Q: What does SCAN give for L12 Rh3Zr (space group Pm-3m)?
A: The heat of formation is -0.77 eV/atom.

Task: estimate the PBE result for zinc-blende InAs (space group F-43m).
Answer: heat of formation -0.24 eV/atom
Experimentally, InAs (F-43m) has a formation enthalpy of -60 kJ/mol, or -0.311 eV per atom (at 298 K, by tin solution calorimetry).

Q: What does PBE+D3 give for lime (CaO)?
A: The heat of formation is -3.10 eV/atom.
Measurements on CaO (Fm-3m) find a formation enthalpy of -635.1 kJ/mol (cubic, 298 K).

Q: What does rVV10 give for monoclinic V2ZnBa2O8 (space group P21/c)?
A: The heat of formation is -2.79 eV/atom.

Task: estimate the PBEsol result for orthorhombic Cr2SiO4 (space group Fddd) (remark: it relaxed far from the starting structure).
Answer: heat of formation -1.97 eV/atom

Q: What does PBEsol give for rock-salt VO (space group Fm-3m)?
A: The heat of formation is -1.66 eV/atom.
As measured, it has a formation enthalpy of -426.8 kJ/mol (298 K).

Q: What does HSEsol give for zircon-type VHoO4?
A: The heat of formation is -3.23 eV/atom.

Task: estimate the r²SCAN+rVV10 result for B2 AlSc (space group Pm-3m).
Answer: heat of formation -0.48 eV/atom

Q: What does revPBE give for KB6 (space group Pm-3m)?
A: The heat of formation is -0.03 eV/atom.

Task: estimate the rVV10 result for CsCl-type PtSc.
Answer: heat of formation -1.23 eV/atom
In experiments on it, the formation enthalpy is -209.6 kJ/mol, or -1.086 eV/atom.

Task: estimate the HSE06, corrected for spin-orbit coupling result for trigonal BiTeI (space group P3m1).
Answer: heat of formation -0.32 eV/atom
As measured, it has a formation enthalpy of -82.58 kJ/mol (298 K, EMF data of Aliev and Babanly 2008).

Task: estimate the BLYP result for rhombohedral Co3Lu (space group R-3m).
Answer: heat of formation -0.26 eV/atom

Task: estimate the revTPSS result for monoclinic Tl2Te3 (space group Cc).
Answer: heat of formation -0.15 eV/atom
As measured, Tl2Te3 (C2/c) has a formation enthalpy of -90.2 kJ/mol, or -0.187 eV per atom (at 298 K, by electromotive force measurements).

Q: What does HSE06 give for monoclinic KAsSe2 (space group Cc)?
A: The heat of formation is -0.69 eV/atom.

Task: estimate the r²SCAN+D4 result for A15 AlNb3.
Answer: heat of formation -0.22 eV/atom
When it is measured, the formation enthalpy is -77 kJ/mol (powder, 298 K, Knudsen effusion vapour pressure).

Task: estimate the r²SCAN0 result for trigonal HfCs2F6 (space group P-3m1).
Answer: heat of formation -3.80 eV/atom

Q: What does PBE give for antifluorite Be2B (space group Fm-3m)?
A: The heat of formation is 0.04 eV/atom.
Experimentally, Be2B (Fm-3m) has a formation enthalpy of -16.7 kcal/mol, or -0.241 eV/atom (298 K).

Task: estimate the PBE result for orthorhombic As2O5.
Answer: heat of formation -1.05 eV/atom
Experiment gives it a formation enthalpy of -221.1 kcal/mol (298 K).

Task: estimate the r²SCAN+rVV10 result for KPb2Cl5 (space group P21/c) (remark: it relaxed far from the starting structure).
Answer: heat of formation -1.69 eV/atom

Task: estimate the BLYP result for orthorhombic GeS2 (space group Fdd2) (remark: it relaxed far from the starting structure).
Answer: heat of formation -0.32 eV/atom
In experiments on GeS2 (P21/c), the formation enthalpy is -125 kJ/mol (at 298 K, by fluorine bomb calorimetry).

Task: estimate the RPBE result for lawrencite (FeCl2) (space group R-3m).
Answer: heat of formation -0.72 eV/atom
When it is measured, the formation enthalpy is -341.8 kJ/mol (298 K, review of thermochemical data).

Q: What does r2SCAN give for tetrahedrite Cu12Sb4S13?
A: The heat of formation is -0.31 eV/atom.
Measurements on Cu12Sb4S13 (I-43m) find a formation enthalpy of -929 kJ/mol, or -0.332 eV per atom (at 298 K, by electromotive force measurements).

Q: What does revPBE+D3 give for tetragonal InNaTe2 (space group I4/mcm)?
A: The heat of formation is -0.58 eV/atom.

Task: estimate the r²SCAN+D4 result for YCo3B2 (space group P6/mmm).
Answer: heat of formation -0.43 eV/atom